Fe2Pt3PdNi2 [Pmm2] / GGA-PBEsol / magnetization M 1.14 μ_B/atom
SrTiSi2 [Pmc21], at 8 GPa / GGA-PBEsol / length of lattice vector a 3.637 Å / b-axis lattice constant 5.945 Å / unit-cell parameter c 7.048 Å / ρ 4.176 g cm⁻³ / mean distance to the closest neighbouring atom 2.539 Å / shortest Si–X distance (X in the first shell) 2.346 Å
KBe2BO3F2 [R32], at 20 GPa / GW (G₀W₀@PBE) / theoretical E_gap 11.78 eV [experiment: KBe2BO3F2 (R32) at ambient pressure: optical gap = 8.43 eV (UV absorption edge)]
TaPdGe [P4/nmm] / r²SCAN / atomic volume 16.9 Å³ per atom
RuPt [P-6m2] / GGA-PBEsol / atomic volume 14.2 Å³ per atom
Sc5In2N7 [C2/m], C2/m order with 33% unlike pairs / PBE0 / theoretical E_gap 2.42 eV
CoNiGeSi [Pmc21], -3% uniaxial strain along [100] / MACE-MPA-0 (machine-learned potential) / atomic volume 12.6 Å³ per atom
TiMo2C3 [P-6m2], +3% biaxial strain in the (0001) plane / GGA-PBE / atomic volume 11.0 Å³ per atom
HfMoCN [P3m1], -1.5% biaxial strain in the (0001) plane / WC / density of states within about 0.2 eV of the Fermi energy 0.323 states/eV per atom / avg. Fermi velocity vF 4.006 10⁵ m/s / E_strain 10.00 meV per atom / mean in-plane stress σ∥ (positive = tensile) -10.39 GPa
Sc4Te3 [R-3m] / GGA-PBEsol / formation energy per atom -0.93 eV atom⁻¹
KSrIn3P4 [P-43m] / GGA-PBE (remark: without LO-TO splitting) / highest phonon wavenumber at q = 0 (without LO–TO splitting) 359 cm⁻¹
Na2CO3 [C2/m] / GGA-PBEsol (remark: doubtful) / hole effective mass mh* harmonically averaged over directions 2.963 m_0
Si2CGe [I-42d] / GGA-PBEsol / atomic volume 14.9 Å³ per atom
InGaN2 [P-4m2], -2% uniaxial strain along [100] / GGA-PBE / theoretical minimum direct band gap 0.173 eV [experiment: In0.5Ga0.5N (alloy, wurtzite, P63mc): band gap = 1.75 eV (film, 295 K, optical absorption)]
Rb2Ge2H5Br [P4/mmm] / PET-MAD-S 1.6 (machine-learned potential) (remark: without LO-TO splitting) / highest phonon wavenumber at q = 0 (without LO–TO splitting) 948 cm⁻¹
MgCd2ZnO4 [P3m1] / GGA-PBEsol / bulk elastic modulus 112 GPa
LiCuIBr [P3m1] / r²SCAN / lowest zone-center optical phonon frequency (negative if imaginary) 39.92 cm⁻¹ / direction-averaged optical dielectric constant 3.954
GeBiSbS4 [R3m] / rev-vdW-DF2 / length of lattice vector a 3.912 Å / unit-cell parameter c 37.72 Å / ρ 5.297 g cm⁻³ / mean distance to the closest neighbouring atom 2.693 Å / shortest Bi–X distance (X in the first shell) 2.752 Å / longest Bi bond length in the first coordination shell 2.926 Å
HfB12 [Fm-3m] / RPBE / density of states within about 0.4 eV of the Fermi energy 0.099 states/eV per atom
InAl2GaS6 [R3] / revPBE / theoretical minimum direct band gap 2.115 eV
ScTaO4 [P-4m2] / MS2 / theoretical minimum direct band gap 3.031 eV
Ga2TeSe, sheet / PBEsol+D3(BJ) / lowest zone-center optical phonon frequency (negative if imaginary) 47.16 cm⁻¹
HfV3O8 [C2/m] / DFT-LDA / formation energy per atom -3.16 eV atom⁻¹
FeCoZnSi [F-43m] / GGA-PBE / magnetization M 0.92 μ_B/atom